DFT results

crystal & space group & case & method & result & observed \\
\hline
Au2Ca4SbP & P2/m & on the lattice of Ca4Au2AsP & PBEsol & density of states N(E) averaged over approximately EF ± 0.2 eV 0.235 states/eV per atom & - \\
Al4CuSi & R-3m & - & r²SCAN & mass density 3.297 g/cm^3; average nearest-neighbor distance 2.470 angstrom; unit cell dimension a 4.193 angstrom; cell parameter along the c axis 19.80 angstrom; mean bond length between the Cu site and its 8 nearest neighbours 2.488 angstrom & - \\
SnNaH & P21/m & - & HSE06 & mean bond length between the Na site and its 3 nearest neighbours 2.496 angstrom & - \\
NbTaSb2O10 & Amm2 & - & r2SCAN+D3(BJ) & electron effective mass 1.12 m0 & - \\
rock-salt CaO & Fm-3m & -1.6% biaxial strain in the (111) plane & DD-RSH-CAM & computed VBM–CBM gap 7.13 eV & unstrained CaO (Fm-3m): band gap 7.03 eV \\
YKS2 & P-3m1 & on the lattice of KBiS2 & DSH & computed VBM–CBM gap 4.35 eV & YKS2 (R-3m): band gap 4.01 eV (doped, band edge in photoluminescence excitation) \\
K5H4F & R-3m & +3.6% shear strain between [0001] and [11-20] & r2SCAN0 & computed VBM–CBM gap 5.47 eV & - \\
FeO2 & P42nm & +1.6% uniaxial strain along [100] & PBEsol & largest normal-mode wavenumber at the simulation cell's Brillouin-zone center 755.5 cm⁻¹; largest local spin magnetic moment μ_spin 1.381 Bohr magnetons; elastic strain energy 0.650 meV per atom; uniaxial normal stress (compression negative) 1.579 GPa & - \\